First-principles data

Calculations on C22H12O4 (P-1) with PBEsol+D3(BJ) (remark: doubtful: it includes the strain energy of another functional's geometry) yield a formation energy of -0.09 eV/atom. Calculations on Zn4ScAlO7 (P6_3/mmc) with LDA (remark: doubtful: it includes the strain energy of another functional's geometry) yield a formation energy of -2.61 eV/atom. Calculations on Al3PAs2 (P-3m1) with WC yield a density of states within about 0.2 eV of the Fermi level of 0.366 states/eV per atom. With BEEF-vdW, we obtain for Ge4SO7 (R3) (remark: doubtful: it includes the strain energy of another functional's geometry) a formation energy of -1.04 eV/atom. Calculations on NaAgMnTe2 (Cm) (at 1.5 GPa) with HSE06 yield a net magnetic moment of 0.00 μB/atom. With r²SCAN+rVV10, we obtain for CrTi2HfN4 (Cmmm) (remark: doubtful: it includes the strain energy of another functional's geometry) a formation energy of -1.71 eV/atom. With OFR2, we obtain for Fe7Mn (Pmmm) (remark: doubtful: it includes the strain energy of another functional's geometry) a formation energy of 0.12 eV/atom. Calculations on SiO2 (P2_1/c) with non-SCC DFTB (tight binding) yield a volume of 15.2 Å³/atom. When SiO2 (P3221) is measured, the volume is 12.56 Å³/atom (diffraction). With r2SCAN, we obtain for ZrGe2 (P6_222) a volume of 18.1 Å³/atom. Experimentally, ZrGe2 (Cmcm) has a volume of 17.78 Å³/atom (diffraction). With vdW-DF3-opt1, we obtain for BaPbI (R-3m) an elastic constant C44 of 10.50 GPa and a Poisson's ratio (Hill average) of 0.311. Calculations on PdFe2Te4 (C2/m) (ferromagnetic alignment) with r2SCAN yield a calculated band gap of 0.00 eV. Calculations on CoCd2 (Fddd) with MACE-MPA-0 (machine-learned potential) yield a volume of 18.2 Å³/atom.